Simulation summary

SeCl4 [#19] / LDA / volume per atom: 22.2 Å3/atom; vs expt.: SeCl4 (C2/c): volume 27.18 Å³/atom (diffraction)
Al2InBN4 [#6] / PET-OMAD-S (machine-learned potential) / volume per atom: 10.4 Å3/atom
cubic perovskite FeBaO3, ferromagnetic / PBEsol / volume per atom: 11.9 Å3/atom; vs expt.: FeBaO3 (R3m): volume 13.08 Å³/atom (293 K, diffraction)
GeC [#166] / PET-OMAD-S (machine-learned potential) / volume per atom: 12.2 Å3/atom
NbYO4 [#115], under 5 GPa / SCAN / volume per atom: 11.3 Å3/atom; vs expt.: NbYO4 (C2/c) at ambient pressure: volume 12.22 Å³/atom (diffraction)
Sc2BeP2Se [#187] / PBEsol / volume per atom: 21.7 Å3/atom
RhCo [P-6m2] / PBEsol / volume per atom: 12.3 Å3/atom
SnZrSr2O6 [#123], under 2.5 GPa / MACE-MPA-0 (machine-learned potential) / volume per atom: 14.1 Å3/atom
Pb2AsPS6 [#12] / PET-MAD-S 1.6 (machine-learned potential) / volume per atom: 21.3 Å3/atom
hexagonal Li3Sb [#194] / PET-OMat-S+D3(BJ) (machine-learned potential) / volume per atom: 18.2 Å3/atom; vs expt.: volume 19.88 Å³/atom (diffraction)
MoTi [#166], under 6 GPa / PET-OMat-S (machine-learned potential) / volume per atom: 15.7 Å3/atom
GaCuO2 [#65] / PBE / volume per atom: 13.0 Å3/atom; vs expt.: GaCuO2 (R-3m): volume 11.32 Å³/atom (diffraction)